First-principles data

formula	symmetry	system	theory	V/N [Å³ per atom]	measured
RuLiZn2	Fm-3m	-	HSE06	13.4	-
tetragonal Ba1 Cu1 Ge1 Sn2	I4mm	-	TM	23.9	-
rhombohedral Bi2 Cs2 K2 Zn1	R-3m	-	HSE06	50.6	-
beta-CoGa	-	-1% [001] uniaxial strain	PBEsol	11.6	unstrained CoGa (Pm-3m): volume = 11.92 Å³/atom (diffraction)
monoclinic ordered In$_{0.2}$Ga$_{0.8}$P$_{0.2}$As$_{0.8}$	Cm	-	PBEsol	23.1	-
tetragonal As4 Be1 Ge2 Mg1	I-4	-	HISS	21.8	-
orthorhombic Ir5 Mo1	Cmmm	at a pressure of 8 GPa	PBEsol	13.9	-
hexagonal Ba1 Ir1 Te1	P-6m2	-	N12	27.8	-
KB2NbO6	R-3	-	MACE-MPA-0 (machine-learned potential)	13.4	-
monoclinic ordered Cd$_{0.5}$Zn$_{0.5}$Ag	C2/m	-	PBEsol	16.7	-
monoclinic ordered In$_{0.5}$Ga$_{0.25}$Al$_{0.25}$Sb$_{0.75}$P$_{0.25}$	Cm	-	SevenNet-l3i5 (machine-learned potential)	30.7	-
hexagonal C1 S1 Sc1 Y1	P-6m2	-	r2SCAN	17.3	-
tetragonal Ag2 Ni1 Si1	I4/mmm	-	HSE06	14.6	-
cubic Cu1 Pd1 V6	Pm-3	-	SCAN	13.1	-
trigonal Bi2 I2 S1 Te1	P3m1	-	LDA	33.5	-
orthorhombic ordered NaAl$_{0.5}$In$_{0.5}$H$_{4}$	Amm2	-	PBEsol	13.7	-